Calculated properties

(11-20)-oriented CrN surface in P-6m2, slab thickness = 5.4 Å
functional: r2SCAN+rVV10
remark: doubtful: it includes the strain energy of another functional's geometry
E_surf: 3.0 J m-2

HfAsI in P3m1, neutral Hf interstitial, under -1% of biaxial strain in the (0001) plane (on the ordered crystal's own axes), 27-atom cell
functional: WC
largest single-site spin moment (m_max): 0.001 μB

(111)-oriented L12 Ag3Mg surface, slab thickness = 4.8 Å
functional: PBE
remark: doubtful: the k-mesh, or the interpolation on it, may be too coarse
E_surf: 0.7 J m-2

WZrSi2, (010)-oriented film, about 10 Å thick, orientation given in the ordered crystal's axes, with vanadium in place of the outermost zirconium
functional: PBE
average nearest-neighbour interatomic distance: 2.484 Å
thickness excluding van der Waals radii: 8.833 Å
substituent–host NN distance in the slab: 2.354 Å

(010)-oriented TiMo surface in Cmmm, slab thickness = 11.6 Å
functional: EAM (force field)
E_surf: 1.8 J m-2

HfNi, (001)-oriented film, about 8 Å thick, with titanium in place of the outermost hafnium
functional: optB88-vdW
vacuum work function: 4.3 eV

hcp Cd
functional: PBE
volume per atom: 22 Å^3/atom
experiment: volume 21.59 Å³/atom (diffraction)

GeI2 in R-3m, two-dimensional crystal, 1 layer thick
functional: LDA
CBM depth below vacuum: 3.8 eV